Calculated properties

PBEsol run on silver thioarsenite (R3c, No. 161), uniaxial [0001] strain of -1.5% finished: m_e* = 0.45 mₑ
PBE run on Y4Co16B3C (P-6m2, No. 187) finished: unit cell dimension a = 5.013 angstrom, unit-cell parameter c = 13.53 angstrom
r2SCAN+D4 run on AlB4N5 (R3m, No. 160) finished: directionally averaged hole effective mass (harmonic mean) = 0.957 mₑ
BLYP run on hcp lanthanum finished: volume = 40.6 A^3/atom; vs experimental value: La (Fm-3m): volume 37.13 Å³/atom (diffraction)
MACE-MPA-0 (machine-learned potential) run on Fe3Co4Pd5 (Pmmm, No. 47) finished: Voigt–Reuss–Hill shear modulus = 81.67 GPa, Hill Young's modulus E_H = 211.5 GPa, ν (Hill average) = 0.295, v_L (polycrystal) = 5.384 km s⁻¹, shear sound speed (polycrystalline) = 2.905 km s⁻¹, Debye temperature from elastic constants = 406.7 K
PET-OMAD-S (machine-learned potential) run on MgZn5O6 (P3m1, No. 156), ε_biax = +1.5% in the (10-10) plane finished: elastic strain energy = 3.035 meV/atom, average of the two in-plane principal stresses (tension taken as positive) = 2.727 GPa
PET-OMAD-S (machine-learned potential) run on PbSnSTe (Pmm2) (remark: without LO-TO splitting) finished: highest Γ-point phonon frequency = 143 1/cm
r2SCAN run on ScAl6C2Te2 (Pm, No. 6) finished: electronic DOS in a window of about ±0.4 eV centered on the Fermi energy = 0.269 states/eV per atom
PBEsol run on Ga2AlN3 (P63mc) finished: unit cell dimension a = 3.158 angstrom, unit-cell parameter c = 15.38 angstrom, ρ = 5.213 g cm⁻³, nearest-neighbor distance averaged over all atoms = 1.919 angstrom
MACE-MPA-0 (machine-learned potential) run on YGaInN3 (P3m1) (remark: without LO-TO splitting) finished: highest Γ-point phonon frequency = 516 1/cm
PBEsol run on Pd3Nb2Se8 (Pbam, No. 55), uniaxial [100] strain of -3.6% finished: first-shell Se bond distance (max.) = 2.611 angstrom
HSE06 run on ordered W0.5Mo0.5Se2, nanosheet finished: EA = 3.51 eV
PBE run on LaIn2N3 (P-3m1, No. 164) finished: volume = 15.1 A^3/atom
HSE06@PBE run on CsTlF2 (P4/mmm, No. 123) finished: computed bandgap = 4.17 eV
PBEsol run on CdSO4 (Cmcm) finished: directionally averaged hole effective mass (harmonic mean) = 1.473 mₑ
PBE run on ordered CuGa0.5Al0.5O2 (P-3m1, No. 164) finished: bulk modulus = 158 GPa